Na2Cu2SnTe4 (C2/m)
functional: DFT-HSE06
density of states within about 0.2 eV of the Fermi level: 0.236 states/eV per atom

Ag2Cu2TiTe4 (I-42m), -0.75% biaxial strain in the (001) plane
functional: PET-MAD-S 1.6 (machine-learned potential)
remark: without LO-TO splitting
highest zone-center phonon frequency: 268 cm-1

CsZnTlF4 (I4mm)
functional: PET-MAD-S 1.6 (machine-learned potential)
lowest optical phonon at the zone centre (negative if imaginary): 36.29 cm⁻¹

TaSe2 (P63/mmc)
functional: r2SCAN+SOC
volume: 26 Å³/atom
measured: volume 21.58 Å³/atom (diffraction)

stannite-type CuZn2InS4, [110] axis strained uniaxially by +1.6%
functional: DFT-HSE06
remark: without LO-TO splitting
highest zone-center phonon frequency: 333 cm-1

Ti2Cd (Fmmm)
functional: DFT-PBEsol
volume: 18 Å³/atom
measured: Ti2Cd (I4/mmm): volume 18.36 Å³/atom (diffraction)

Ba6SrCa2Zn3 (Cmm2), biaxially strained by +3% in the (001) plane
functional: PET-MAD-S 1.6 (machine-learned potential)
energy relative to the unstrained cell: 7.143 meV/atom
mean in-plane stress, positive in tension: 0.819 GPa

HfTiCN (I41md)
functional: r2SCAN+SOC
formation energy: -1.5 eV/atom

Y3LuB4 (Cm), biaxially strained by -1.6% in the (001) plane
functional: DFT-PBEsol
remark: without LO-TO splitting
highest zone-center phonon frequency: 1027 cm-1

Rb4HI3 (Cmmm)
functional: MACE-MPA-0 (machine-learned potential)
elastic Debye temperature: 117.7 K

defect chalcopyrite manganese gallium selenide
functional: DFT-PBEsol
lowest optical phonon at the zone centre (negative if imaginary): 70.28 cm⁻¹

NaCuC2 (P4/mmm)
functional: DFT-r2SCAN
hole mass (harmonic mean over directions): 1.607 m_e

NiAl5 (P-3m1)
functional: DFT-PBEsol
calculated band gap: 0.0 eV

9R-barium ruthenate (R-3m), [11-20] axis strained uniaxially by -1.2%
functional: r2SCAN+SOC
remark: doubtful: the average over energy may be far from the value at the Fermi level itself, and can even change the other way
density of states within about 0.4 eV of the Fermi level: 0.577 states/eV per atom

As4O2S2TeSe (Cm)
functional: HSE06+D3(BJ)
volume: 20 Å³/atom

MgZn2O3 (Immm)
functional: SevenNet-l3i5 (machine-learned potential)
energy relative to the Imm2 structure: 61.48 meV/atom

LiTaRuSi (F-43m)
functional: DFT-PBEsol
static dielectric constant: 36

BaPb3O4 (I4mm), cell parameters taken from SrPb3O4
functional: MACE-MPA-0 (machine-learned potential)
remark: without LO-TO splitting
highest zone-center phonon frequency: 444 cm-1

Y4C3 (I-43d)
functional: DFT-HSE06
calculated smallest direct gap: 1.156 eV

thortveitite-type In2Ge2O7 (C2/m), +3.6% shear strain between [100] and [010]
functional: SCAN+rVV10
calculated band gap: 2.6 eV
measured: unstrained In2Ge2O7 (C2/m): band gap 4.43 eV

4H-tin disulfide
functional: r2SCAN+D3(BJ)
volume: 23 Å³/atom

Ac2S2Te (P-3m1)
functional: DFT-r2SCAN
calculated band gap: 2.6 eV

hafnium indium carbide (Hf2InC) (R3m)
functional: DFT-r2SCAN
lowest optical phonon at the zone centre (negative if imaginary): 76.22 cm⁻¹

AlGa3N2As2 (P3m1), at 4 GPa
functional: DFT-r2SCAN
density of states within about 0.2 eV of the Fermi level: 0.063 states/eV per atom